{"formula": "2H-SnS2", "sg": "P-3m1", "xc": "PET-OMAD-S+D3(BJ) (machine-learned potential)", "atomic volume [Å³/atom]": 21.0}
{"formula": "AlLaNbO₆Pb", "sg": "F4̄3m", "case": "under biaxial strain of +1% in the (111) plane", "xc": "PET-OMat-S (machine-learned potential)", "atomic volume [Å³/atom]": 12.5}
{"formula": "Cd2Zn6S6TeSe", "sg": "Pm", "case": "+2% biaxial strain in the (100) plane", "xc": "PET-OMAD-S (machine-learned potential)", "atomic volume [Å³/atom]": 22.5}
{"formula": "SnHfGe2", "sg": "R3m", "xc": "DFT-PBE", "atomic volume [Å³/atom]": 29.6}
{"formula": "L12 InLa₃", "xc": "r2SCAN+D3(BJ)", "atomic volume [Å³/atom]": 31.9, "observed": "volume = 32.88 Å³/atom (diffraction)"}
{"formula": "L12 InMg₃", "xc": "DFT-PBE", "atomic volume [Å³/atom]": 22.7}
{"formula": "CsLiO₆Ta₂", "sg": "Fm3̄m", "xc": "DFT-PBE", "atomic volume [Å³/atom]": 13.3}
{"formula": "Co3Pd", "sg": "C2/m", "case": "+1.5% biaxial strain in the (001) plane", "xc": "MACE-MPA-0 (machine-learned potential)", "atomic volume [Å³/atom]": 12.5}
{"formula": "GeSc₂Se₂Te₂", "sg": "I4̄m2", "xc": "DFT-PBE", "atomic volume [Å³/atom]": 26.7}
{"formula": "wurtzite CSi", "xc": "PBEsol+D3", "atomic volume [Å³/atom]": 10.4, "observed": "volume = 10.34 Å³/atom (diffraction)"}
{"formula": "Eu₅Sb₂Si₂", "sg": "Cmce", "xc": "PBE+U", "atomic volume [Å³/atom]": 32.4}
{"formula": "AgAuSb₂", "sg": "Cmmm", "xc": "DFT (LDA)", "atomic volume [Å³/atom]": 21.5}
{"formula": "Al₂Bi₂Ga₃Sb₃", "sg": "R3m", "case": "under biaxial strain of +2% in the (0001) plane", "xc": "DFT-PBEsol", "atomic volume [Å³/atom]": 30.8}
{"formula": "Mn₄N", "sg": "Pm3̄m", "xc": "SevenNet-0 (machine-learned potential)", "atomic volume [Å³/atom]": 10.5, "observed": "volume = 11.57 Å³/atom (diffraction)"}
{"formula": "TiBiFe2O6", "sg": "R3", "case": "-1% biaxial strain in the (0001) plane", "xc": "DFT-PBEsol", "atomic volume [Å³/atom]": 11.2}
{"formula": "SiO2", "sg": "Fd-3m", "xc": "DFT-PBE", "atomic volume [Å³/atom]": 17.3, "observed": "volume = 15.04 Å³/atom (diffraction)"}